Benchmark for C8H8N4S (P-1)

Volume. Calculations give 9.5 Å³/atom with r²SCAN+rVV10. Experiment gives 10.16 Å³/atom (diffraction).